DFT results

Q: What does GGA-PBEsol give for B2 GaCo?
A: The volume is 11.5 Å³/atom.
Measurements on it find a volume of 11.98 Å³/atom (diffraction).

Task: estimate the PET-OMAD-S (machine-learned potential) result for In2Mg3 (space group R-3m).
Answer: volume 23.0 Å³/atom

Q: What does GGA-PBE give for rhombohedral BaTiO3 (space group R3m) (-3% uniaxial strain along [0001])?
A: The volume is 13.1 Å³/atom.
In experiments on unstrained BaTiO3 (R3m), the volume is 12.84 Å³/atom (diffraction).

Q: What does vdW-DF-C09 give for L12 Pt3In (space group Pm-3m) (-1% biaxial strain in the (001) plane)?
A: The volume is 16.0 Å³/atom.
Experimentally, unstrained Pt3In (Pm-3m) has a volume of 15.86 Å³/atom (diffraction).

Task: estimate the MACE-MPA-0 (machine-learned potential) result for rutile iridium(IV) oxide ((100)-plane biaxial strain: -1.5%).
Answer: volume 11.0 Å³/atom
In experiments on unstrained IrO2 (P42/mnm), the volume is 10.68 Å³/atom (diffraction).

Task: estimate the DFT-LDA result for ZnTe (space group F-43m) (at 4.5 GPa).
Answer: volume 24.9 Å³/atom
Measurements on ZnTe (F-43m) at ambient pressure find a volume of 28.08 Å³/atom (diffraction).

Task: estimate the PET-MAD-S 1.6 (machine-learned potential) result for Ruddlesden-Popper distrontium titanate.
Answer: volume 13.6 Å³/atom
Experimentally, Sr2TiO4 (I4/mmm) has a volume of 13.58 Å³/atom (diffraction).

Task: estimate the PW91 result for MgCd2S3 (space group P3m1).
Answer: volume 24.8 Å³/atom

Q: What does GGA-PBEsol give for GaAl2N3 (space group P3m1)?
A: The volume is 10.8 Å³/atom.

Q: What does PET-OMat-S (machine-learned potential) give for Nb (space group Im-3m)?
A: The volume is 18.3 Å³/atom.
Experiment gives Nb (Im-3m) a volume of 17.98 Å³/atom (diffraction).

Q: What does GGA-PBEsol give for AlBP2 (space group P-4m2) (at 20 GPa)?
A: The volume is 13.8 Å³/atom.

Q: What does PET-MAD-S 1.6 (machine-learned potential) give for CaPb2P2 (space group P-3m1)?
A: The volume is 27.8 Å³/atom.